With HSE06 hybrid DFT, we obtain for Sr3SeO6 (R-3) (on the lattice of Ba3SeO6) a calculated lowest direct bandgap of 3.876 eV.
Calculations on InCa<sub>2</sub>IO<sub>6</sub> (R3, rhombohedral) with DFT (PBEsol) yield an atomic volume of 15 Å^3/atom.
With DFT (PBEsol), we obtain for calcium ferrite-type strontium indate (under biaxial strain of -1% in the (010) plane) a softest optical mode frequency at q = 0 (negative if unstable) of 70.53 cm^-1, an average high-frequency dielectric constant of 4.668 and a static refractive index n(0) averaged over directions of 2.160.
With DFT (PBEsol), we obtain for Pt<sub>3</sub>Hf<sub>5</sub> (P-4m2, tetragonal) (+2% [001] uniaxial strain) an atomic volume of 18 Å^3/atom.
Calculations on IrCaSi<sub>3</sub> (I4mm, tetragonal) with DFT (PBEsol) (remark: without LO-TO splitting) yield a highest phonon wavenumber at q = 0 (without LO–TO splitting) of 388 cm^-1.
Calculations on PdNb<sub>6</sub>Ta (Pm-3, cubic) with DFT (PBEsol) yield a softest optical mode frequency at q = 0 (negative if unstable) of 102.5 cm^-1.
With DFT (PBEsol), we obtain for Hf<sub>2</sub>N<sub>2</sub>Te (Immm, orthorhombic) a calculated lowest direct bandgap of 0.695 eV.
Calculations on skutterudite iridium triantimonide with PET-MAD-S 1.6 (machine-learned potential) yield an atomic volume of 25 Å^3/atom. In experiments on it, the volume is 24.76 Å³/atom (diffraction).
With HSE06 hybrid DFT, we obtain for ZrLi<sub>2</sub>KCsTe<sub>4</sub> (P2, monoclinic) a calculated lowest direct bandgap of 2.472 eV, a directionally averaged hole effective mass (harmonic mean) of 0.708 m_0, a Voigt–Reuss–Hill shear modulus of 5.88 GPa, a Young's modulus E in the Hill approximation of 15.10 GPa, a Poisson's ratio from the Hill-averaged bulk and shear moduli of 0.284 and a longitudinal wave velocity of the polycrystalline aggregate of 2.240 km s⁻¹.
With TM, we obtain for Al2AsSb (P3m1) (-1% biaxial strain in the (0001) plane) an atomic volume of 25 Å^3/atom.
Calculations on MgCa<sub>2</sub>PAs (Cmc2<sub>1</sub>, orthorhombic) with r2SCAN meta-GGA yield a directionally averaged hole effective mass (harmonic mean) of 1.258 m_0.
Calculations on ZnSnP<sub>2</sub> (zinc tin phosphide) (P-4m2, tetragonal) (under biaxial strain of -0.8% in the (001) plane) with CAM-B3LYP yield a calculated lowest direct bandgap of 3.974 eV. Experiment gives unstrained ZnSnP2 (I-42d) a band gap of 1.45 eV (298 K).